Computed values

Lu₃AlO₆ [Ia3̄] was studied in DFT (r2SCAN), where its mass per unit volume equals 8.60 g cm⁻³, its ΔE vs. competing phases equals 140 meV atom⁻¹ and its atomization energy per atom equals 6.96 eV/atom.
Sc₄Sb₃Se [Cmmm] was studied in the Boltzmann equation for a metal (on r2SCAN's electron-phonon coupling, with PBEsol's spin-orbit correction), where its electron λ_mfp (300 K, r2SCAN, any SOC correction applied) equals 11.5 nm, its phonon contribution to the electrical resistivity at 300 K at the r2SCAN level, with any spin-orbit coupling (SOC) correction included equals 22.50 μΩ·cm, its line resistivity at 8 nm linewidth and 300 K (square cross-section, r2SCAN with any spin-orbit coupling correction) equals 38.4 μΩ·cm, its electron mean free time in the Drude model at 300 K equals 18.2 fs, its r2SCAN electrical resistivity anisotropy ratio (max/min, including any SOC correction) equals 1.07 and its ρ_ph(300 K) along the best-conducting direction (r2SCAN, SOC-corrected where applicable) equals 21.56 μΩ·cm.
Within DFT (r2SCAN), Ca6Mg(CO3)7 [R-3] is found to have a magnetic moment of 0.00 Bohr magnetons per atom.
Within r2SCAN+rVV10, SnBi4Sb4Se [I4] is found to have an atomic volume of 31.5 Å3/atom.
Within DFT (r2SCAN), Lu₂CrTh₃O₁₂ [Cm] is found to have an atomic volume of 13.9 Å3/atom.
trifluorosulfonium tetrafluoroborate ((SF₃)(BF₄)) [P31c] was studied in hybrid DFT (HSE06), where its theoretical energy gap equals 7.97 eV.
Within DFT (r2SCAN), CaAlSi₄ [R3̄m] is found to have a mass per unit volume of 2.34 g cm⁻³, an atomization energy per atom of 4.26 eV/atom and a total DOS at the Fermi energy of 0.039 per eV per atom.
Pd₂Se₂S [Pmmn] was studied in r2SCAN+rVV10, where its modulus of rigidity equals 15 GPa and its Young's modulus of elasticity equals 40 GPa.
Within DFT (r2SCAN), CrTc₂C₂ [P6₃/mmc] is found to have a mass per unit volume of 8.97 g cm⁻³, a ΔE vs. competing phases of 49 meV atom⁻¹, an atomization energy per atom of 6.25 eV/atom and a total DOS at the Fermi energy of 0.41 per eV per atom.
LaBiTc₂O₁₀ [P1] was studied in an independent-particle absorption spectrum (r2SCAN, shifted to HSE06's gap), where its theoretical energy of the absorption threshold above the fundamental gap equals 0.02 eV, its birefringence Δn at 589 nm equals 0.051 and its optical constant n at 589 nm equals 2.31.
Cu3AlSi2B12 [P42/mmc] was studied in r2SCANh, where its E_form equals 0.34 eV/atom.
Ba₂HgTaO₆ [Fm3̄m] was studied in r2SCAN+rVV10, from the Fermi surface, where its directionally averaged Drude plasma energy equals 3.37 eV.
LiBaMgGaS₄ [I4̄] was studied in DFT (r2SCAN), where its magnetic moment equals 0.00 Bohr magnetons per atom.
Bi₁₀Ti₁₂O₃₉ [P3] was studied in r2SCANh, where its theoretical direct gap E_g^dir equals 2.16 eV, its theoretical band gap with SOC equals 1.86 eV, its mass per unit volume equals 6.73 g cm⁻³ and its ΔE vs. competing phases equals 81 meV atom⁻¹.
LiIn₂Pb [P4/mmm] was studied in DFT (r2SCAN), where its modulus of rigidity equals 14 GPa and its Young's modulus of elasticity equals 37 GPa.
Ti₃V₂O₁₁ [C2/c] was studied in r2SCAN+U, where its atomic volume equals 10.3 Å3/atom.
BaAu₂Ge₂ [I4/mmm] was studied in DFT (r2SCAN), where its E_form equals -0.52 eV/atom.
Within DFT (r2SCAN), Ta5Se2 [I4/mmm] is found to have an E_p,mid/E_p,max of the three principal plasma energies of 1, a solar absorptance of a flat surface of 47 %, a T_vis (daylight, 10 nm thick film) of 27 %, a −Re(ε)/Im(ε) at a wavelength of 633 nm of 0.00, a R at 633 nm of 51 % and a difference in %R between polarizations (λ = 633 nm) of 6 points.
Within DFT (r2SCAN), ordered VGe₀.₅Si₁.₅ [P4mm] is found to have a magnetic moment of 0.00 Bohr magnetons per atom.
rhombohedral perovskite lanthanum aluminate was studied in r2SCANh, where its magnetic moment equals 0.00 Bohr magnetons per atom.
silicon phosphide (SiP) [P3̄m1] was studied in DFT (r2SCAN), where its atomic volume equals 21.7 Å3/atom. When SiP (Cmc21) is measured, the volume is 20.64 Å³/atom (293 K, diffraction).
Within r2SCAN+rVV10, OsSiTe [P2₁/c] is found to have a magnetic moment of 0.00 Bohr magnetons per atom.
Cs₄OAt₂ [Pbam] was studied in r2SCAN+rVV10, where its atomic volume equals 47.2 Å3/atom.
Within derived from AMSET without the carriers' screening of phonons (r2SCAN's bands fitted to HSE06's, with spin-orbit coupling), and from the phonons' Boltzmann equation (r2SCAN+rVV10), Zr₂Ni₂InBi [I4̄2d] (temperature: 300) is found to have a peak n-type ZT at 900 K with the lattice thermal conductivity scaled from 300 K of 1.30.
Within the Bethe-Salpeter equation (on r2SCAN's bands), Pb₂OF₂ [P4₂/nmc] is found to have a BSE-calculated electron–hole binding energy of the lowest-lying spin-singlet exciton of 0.478 eV, an energy of the first bright exciton relative to the lowest singlet exciton of 0.000 meV, an offset above S_1 of the lowest singlet exciton that is not optically dark of 0.000 meV, a total oscillator strength of the lowest bright exciton of 2.25 per nm³ and a lowest bright exciton oscillator strength for optimally polarised light of 3.4 per nm³.
Mg2Be2Al2Te7 [C2] was studied in DFT (r2SCAN), where its E_form equals -0.66 eV/atom.
Within hybrid DFT (HSE06), AlHfBO5 [C2/c] is found to have a theoretical energy gap of 5.77 eV.
MgAgP [P-43m] was studied in hybrid DFT (HSE06), where its theoretical direct gap E_g^dir equals 0.60 eV.
Within phonons at Γ and the response to a field (r2SCAN+rVV10), ordered In₀.₈₇₅Ga₀.₁₂₅P [F4̄3m] is found to have a static dielectric constant used in AMSET of 12.5 and an effective polar-mode energy E_po of 43 meV.
Co₂AlGe₂ [P3m1] was studied in r2SCAN+rVV10, harmonic, where its minimum optical phonon frequency at q = 0 (r2SCAN, imaginary given as negative) equals 162 1/cm, its maximum Γ-point phonon frequency ω_max (r²SCAN, no non-analytic term correction) equals 377 1/cm, its min. cell-doubling phonon freq. (r2SCAN, imaginary as negative) equals 96 1/cm, its largest-magnitude imaginary frequency in the r2SCAN phonon spectrum (shown as negative, 0 if none) equals 0 1/cm, its ω_max (r2SCAN) equals 383 1/cm and its average phonon frequency (r2SCAN) equals 219 1/cm.
Tl₂Pb₂Te₃ [R3̄m] was studied in optB86b-vdW, where its atomic volume equals 34.9 Å3/atom.
Within DFT (r2SCAN), the (100) face of Ca₃ZnO [Pm3̄m] is found to have a surface energy per unit area of 0.63 J m-2.